First-principles data

Formula  Symmetry  Case  Functional  Remark  Result  experiment
φ-AgIn2  I4/mcm  -1.5% biaxial strain in the (110) plane  HISS  -  theoretical band gap 0.00 eV  unstrained AgIn2 (C16, I4/mcm): band gap 0 eV (a metal, no gap)
Mo₂S₈TaV  Pmm2  sheared by +4.5% between the [010] and [100] axes  PBEsol+DMFT  -  theoretical band gap 0.00 eV  -
TaCu2In  Fm-3m  -  PET-OMat-S (machine-learned potential)  without LO-TO splitting  top optical phonon 174 cm-1  -
CrB-type zirconium monosilicide  -  under uniaxial strain of +2.4% in the [010] direction, other dimensions fixed  HLE17  -  theoretical band gap 0.00 eV  unstrained ZrSi (phase not stated): band gap 0 eV (metallic, no gap)
Bi₂CsF₇  Cmmm  [001] axis strained uniaxially by +1.5%  PBEsol  without LO-TO splitting  top optical phonon 447 cm-1  -
MgSe₃Zn₂  I4̄m2  (001) plane strained biaxially by -1%  PBEsol  -  lowest optical phonon at the zone centre (negative if imaginary) 49.35 cm⁻¹; mean lattice thermal conductivity at 300 K 11.74 W/(m K); lattice thermal conductivity across the c axis at 300 K 13.13 W/(m K); mean lattice thermal conductivity at 300 K with a single isotope of each element 12.23 W/(m K)  unstrained MgSe3Zn2 (alloy, P63mc): thermal conductivity 2.287 W/(m K) (295 K, photopyroelectric calorimetry)
Ca₂N₂Ni  I4/mmm  -  HSE06  -  largest spin moment on one atom 1.319 μB  -
O₈SiSn₆  F4̄3m  -  r2SCAN  -  theoretical band gap 1.75 eV  -